Experiment gives BiTaO4 (phase not stated) a density of 9.149 g/cm³ (from XRD lattice parameters). According to PBEsol, BiTaO₄ (bismuth tantalate) (I4₁/amd) has a density ρ of 8.027 g/cc, a mean NN distance of 1.939 Å, a unit-cell parameter a of 7.453 Å, a lattice parameter c of 6.763 Å and a min. NN distance for Bi of 2.362 Å.
According to LAK, CoNi2WO6 (R3) has a highest spin magnetic moment among all atomic sites of 2.648 μ_B.
In experiments on TaC (Fm-3m), the volume is 11.04 Å³/atom (diffraction). At the r2SCAN level, zincblende tantalum carbide shows a volume of 13.9 A^3/atom.
According to PET-MAD-S 1.6+D3(BJ) (machine-learned potential), In₈Te₂Se₃S₃ (P3m1) has an E_form of -0.62 eV per atom.
According to CHGNet 0.3.0+D3(BJ) (machine-learned potential), 1T-hafnium diselenide ((0001) biaxial strain, ε∥ = -1.5%, ε⊥ = 0) (remark: without LO-TO splitting) has an ω_max(Γ) of 212 cm⁻¹.
At the LDA level, PtNi₂ (P2₁/m) (spin-polarized, FM) shows an E_form of -0.02 eV per atom.
According to LDA, ordered HgS₀.₅Se₀.₅ (R-3m) has a density of states within about 0.2 eV of the Fermi energy of 0.435 states/eV per atom, a ⟨vF⟩ of 6.600 10⁵ m/s, a G_VRH of 26.45 GPa, a VRH-averaged elastic modulus E of 71.77 GPa, a stiffness matrix element C11 of 116.9 GPa and a stiffness matrix element C12 of 64.79 GPa.
At the EAM (force field) level, Ag2CuAl2 (Immm) (+0.5% biaxial strain in the (001) plane) (remark: doubtful: it relaxed to a cell whose proportions differ from the given one's by over 8%) shows an E_strained − E_unstrained of 0.437 meV per atom and a mean in-plane normal stress in the tension-positive convention of 0.885 GPa.
According to MACE-MPA-0 (machine-learned potential), ZrGeSi2Se8 (I-4) has a lowest optical phonon frequency at Γ (imaginary shown as negative) of 26.63 cm⁻¹.
At the MACE-MPA-0 (machine-learned potential) level, a sheet of In2SeS (+2% uniaxial strain in its plane, at right angles to a shortest lattice vector) (remark: without LO-TO splitting) shows an ω_max(Γ) of 263 cm⁻¹.
Experiment gives CrSi2 (P6222) a C33 of 385.2 GPa (single crystal), a C44 of 149.1 GPa (single crystal), a Poisson's ratio of 0.16 (single crystal) and a Debye temperature of 793 K (single crystal, from elastic constants, from the single-crystal elastic constants of Nakamura). According to PBE, C40 chromium disilicide has a stiffness matrix element C33 of 407.1 GPa, a stiffness matrix element C44 of 154.8 GPa, a Poisson's ratio (Voigt–Reuss–Hill average) of 0.182, a longitudinal wave speed cL in a polycrystal of 8.946 km/s, a vt (polycrystal) of 5.577 km/s and a ΘD (elastic) of 802.6 K.
At the PBE level, In₃BAs₄ (R3m) shows a density of states within about 0.2 eV of the Fermi energy of 0.054 states/eV per atom.
According to PBE+D3(BJ), CaCdBr4 (P2/m) (+3% uniaxial strain along [001]) has a unit-cell parameter a of 6.235 Å, a unit-cell parameter b of 4.068 Å, a lattice parameter c of 7.283 Å, a density ρ of 4.244 g/cc, a mean NN distance of 2.830 Å and a minimum first-shell distance around Ca of 2.880 Å.
At the MACE-MPA-0+D3(BJ) (machine-learned potential) level, Li4ClI3 (P3m1) shows a stiffness matrix element C44 of 5.39 GPa and a Poisson's ratio (Voigt–Reuss–Hill average) of 0.327.
At the PBEsol+D4 level, trigonal tellurium (ε_[1-100] = -1.5%, uniaxial) shows an E_strained − E_unstrained of 0.816 meV per atom and a uniaxial stress (tension positive) of -0.573 GPa.
At the PBE+U level, RbNiSbO₄ (R-3) shows an E_form of -1.70 eV per atom.
According to PBE+D3(BJ), InGa2As3 (I-4m2) (-1.2% biaxial strain in the (001) plane) (remark: without LO-TO splitting) has an ω_max(Γ) of 263 cm⁻¹.
When Ga2AlN3 (alloy, P63mc) is measured, the band gap is 4.09 eV (film, photoluminescence peak). According to HSE06@PBE, Ga2AlN3 (P3m1) (-0.8% biaxial strain in the (10-10) plane) has a computed band-gap energy of 3.76 eV.
According to PBEsol, Cd5HgS3Se3 (Cm) (+3% biaxial strain in the (001) plane) has a volume of 27.1 A^3/atom.
According to LDA, Tl2VCS (P-6m2) (spins ferromagnetic) has an E_form of 0.28 eV per atom.
At the PBE level, Pb₂PTaO₆ (Amm2) shows a directional harmonic mean hole mass ⟨1/mh*⟩⁻¹ of 0.874 m_e.
At the PBE level, HfNiSi₂ (P4/mmm) shows an E_form of -0.43 eV per atom.
According to PBEsol, ordered MnSn₀.₅Si₀.₅ (P-6m2) has a density ρ of 6.823 g/cc, a mean NN distance of 2.486 Å, a unit-cell parameter a of 5.128 Å, a lattice parameter c of 8.229 Å and a mean Mn-site bond distance (CN = 10) of 2.553 Å.
According to MEAM (force field), 21R-silicon carbide (R3m) (ε_[1-100] = +3%, uniaxial) has an E_strained − E_unstrained of 10.16 meV per atom and a uniaxial stress (tension positive) of 10.54 GPa.